Simulation summary

CrVO4-type InO4P, (010) slab, top layer a half-occupied layer of In, then 2 O, from the bulk band edges | HSE06 | IP: 9.83 eV
MgAl2TeSe3 (space group P1), (001) surface, ending in half a plane of Al over 2 Se, from the bulk band edges | r2SCAN+rVV10 | IP: 6.20 eV
monoclinic C12H8Cl2N4Ni (space group P2_1/c, #14), (001) slab, top layer N, then C, from the bulk band edges | HSE06 | IP: 7.78 eV
orthorhombic AgBiS4Zr (space group Imma, #74), (110) slab, top layer a half-occupied layer of Ag, then S, from the bulk band edges | r²SCAN | IP: 5.43 eV
monoclinic S6SnTe2 (space group C2/m, #12), (100) slab, top layer Te, then 2 S, from the bulk band edges | r2SCAN+rVV10 | IP: 5.45 eV
monoclinic Na2O3Pd (space group C2/m, #12), (10-1) slab, top layer O, then Na2PdO, from the bulk band edges | HSE06 | IP: 5.76 eV
orthorhombic GaP3Sr3 (space group Cmce, #64), (100) slab, top layer 2 Sr, then 2 P, from the bulk band edges | HSE06 | IP: 3.64 eV
tetragonal Cu2GeMgSe4 (space group I-42m, #121), (101) slab, top layer a half-occupied layer of Mg, then Se, from the bulk band edges | HSE06 | IP: 6.02 eV
monoclinic Ag2GaInSe2Te2 (space group C2, #5), (110) slab, top layer Ag, then Te, from the bulk band edges | HSE06 | IP: 5.58 eV
rhombohedral BrCa2N (space group R-3m, #166), (0001) slab, top layer a half-occupied layer of Br, then Ca, from the bulk band edges | r²SCAN | IP: 5.75 eV
triclinic CuGd2O14S2Te2 (space group P-1, #2), (010) slab, top layer O, then O and GdSO2Te, from the bulk band edges | r²SCAN | IP: 6.83 eV
monoclinic KOTl (space group C2/m, #12), (001) slab, top layer Tl, then O, from the bulk band edges | r²SCAN | IP: 4.19 eV
orthorhombic K2InCl5·H2O (space group Pnma, #62), (210) slab, top layer H, then KClO, from the bulk band edges | r²SCAN | IP: 7.03 eV
tetragonal CuFSSr (space group P4/nmm, #129), (101) slab, top layer S, then CuF, from the bulk band edges | r²SCAN | IP: 4.29 eV
orthorhombic KMnO4 (space group Pnma, #62), (210) slab, top layer O, then O and KMnO2, from the bulk band edges | r²SCAN | IP: 8.20 eV
monoclinic La2O7Zr2 (space group C2/m, #12), (110) slab, top layer O, then O and La, from the bulk band edges | HSE06 | IP: 7.40 eV
tetragonal CaGeN2 (space group I-42d, #122), (100) slab, top layer N, then a half-occupied layer of N and Ca2Ge2, from the bulk band edges | HSE06 | IP: 5.41 eV
orthorhombic BiSbSe3 (space group Pnma, #62), (103) slab, top layer Se, then Se, Se, BiSb (out of BiSbSe) and BiSbSe, from the bulk band edges | r2SCAN+rVV10 | IP: 5.41 eV
orthorhombic BNa2O5U (space group Cmcm, #63), (001) slab, top layer a half-occupied layer of Na, then O, from the bulk band edges | HSE06 | IP: 4.54 eV
triclinic Mn3Pr2S12Sb4 (space group P-1, #2), (-131) slab, top layer S, then PrSb, from the bulk band edges | r²SCAN (remark: 4f levels left out) | IP: 4.69 eV
monoclinic Cl3CsSn, (001) slab, top layer Cl, then Sn, from the bulk band edges | r2SCAN+rVV10 | IP: 6.28 eV; vs observed: Cl3CsSn (Pm-3m): ionisation energy 6.44 eV (film, UPS aligned with DFT DOS)
CaBiVO5 (space group Pbca), (011) surface, ending in O over O, CaV, O, O and BiO2, from the bulk band edges | r²SCAN | IP: 6.79 eV
Nd3Au3Bi4 (space group I-43d), (100) surface, ending in half a plane of Nd2Au2 over 2 Bi, from the bulk band edges | r2SCAN+rVV10 (remark: 4f levels left out) | IP: 4.24 eV
BaIn2Se4 (space group Fddd), (010) surface, ending in Se over 2 Ba, from the bulk band edges | r2SCAN+rVV10 | IP: 5.11 eV